DFT results

According to GGA-PBEsol, BSi2P (I-42d) has a shear modulus (Hill average) of 96.72 GPa, a Young's modulus (Hill average) of 230.1 GPa, an elastic constant C11 of 221.6 GPa, an elastic constant C12 of 75.35 GPa and an elastic constant C13 of 74.53 GPa. At the GGA-PBEsol level, Fe<sub>4</sub>Nb (I4/mmm) shows a bulk modulus of 210 GPa. At the HSE06+D3(BJ) level, ordered MoSSe<sub>0.5</sub>Te<sub>0.5</sub> (Cm) (+2% biaxial strain parallel to (100), zero out-of-plane strain) shows a lowest optical phonon at the zone centre (negative if imaginary) of 110.9 cm⁻¹. At the r²SCAN level, AgRbTe (P4/nmm) shows a computed smallest direct gap of 1.269 eV. At the PET-OMat-S (machine-learned potential) level, MgEu<sub>3</sub>Se<sub>2</sub>Te<sub>2</sub> (R3m) (remark: without LO-TO splitting) shows a highest zone-center phonon of 211 cm-1. At the HSE06+D3(BJ) level, selenium trioxide (P2<sub>1</sub>/c) shows a lowest optical phonon at the zone centre (negative if imaginary) of 41.11 cm⁻¹. According to PET-OMAD-S (machine-learned potential), La<sub>3</sub>SbAs<sub>2</sub> (Immm) (remark: without LO-TO splitting) has a highest zone-center phonon of 145 cm-1. According to GGA-PBEsol, L12 Fe3Pt (Pm-3m) (-3% biaxial strain in the (111) plane) has a volume of 11.9 Å³/atom. As measured, unstrained Fe3Pt (Pm-3m) has a volume of 14.49 Å³/atom (diffraction).